First-principles data

Within mBEEF, orthorhombic InBPSb (Pmmm) (remark: doubtful) is found to have a mean Fermi velocity of 9.604 10⁵ m/s.
C23H11F5O2S2 (P-1) (at 0.5 GPa) was studied in r2SCAN+D3(BJ), where its lowest optical phonon at the zone centre (negative if imaginary) equals 35.29 cm⁻¹.
triclinic Ti2TaMoC3 (P-1) ((010)-plane biaxial strain: -0.5%) was studied in PET-MAD-S 1.6 (machine-learned potential), where its volume equals 11.7 Å³/atom.
Nb7Ni6 mu phase (10 GPa) was studied in PBEsol, where its density of states within about 0.4 eV of the Fermi level equals 0.960 states/eV per atom.
monoclinic Zr2Au4Ag3 (C2/m) was studied in HSE06, where its formation energy equals -0.31 eV/atom.
Within PBEsol, rhombohedral CdIn4P4S (R3m) ((0001)-plane biaxial strain: +2%) is found to have a mean electron effective mass of 0.04 m_e.
Within r2SCAN, monoclinic Pb2STe (C2/m) is found to have a formation energy of -0.57 eV/atom.
Within HSE06+D3(BJ), 1T-MoSe2 is found to have a density of states within about 0.2 eV of the Fermi level of 0.307 states/eV per atom and a mean Fermi velocity of 4.688 10⁵ m/s.
tetragonal Ni2Ag3 (I4/mmm) was studied in PBEsol, where its bulk modulus equals 144 GPa.
Within HSE06, tetragonal CdBeZn2S4 (I-42m) is found to have a computed smallest direct gap of 3.504 eV and a median energy of the optical transitions of 7.518 eV.
Within PBEsol, orthorhombic LiTaO3 (Cmcm) is found to have a static dielectric constant of 8.4. Experiment gives LiTaO3 (R3c) a static permittivity of 45 (single crystal).
Within HSE06, trigonal Sc6N (P-31m) is found to have a computed band gap of 0.00 eV.
Within HSE06+D3, monoclinic C22F14 (C2/m) is found to have a computed band gap of 3.09 eV. In the lab, C22F14 (P21/c) shows a band gap of 2.5 eV (film, 10 nm).
CaLaIrZn (Amm2) was studied in HSEsol+SOC, where its volume equals 24.1 Å³/atom.
Within PET-OMat-S (machine-learned potential), tetragonal NaZnBiSb (I4/mmm) is found to have a lowest optical phonon at the zone centre (negative if imaginary) of -34.65 cm⁻¹.
orthorhombic Ta3Nb2C5 (Immm) was studied in PET-OMat-S (machine-learned potential), where its bulk modulus equals 304 GPa.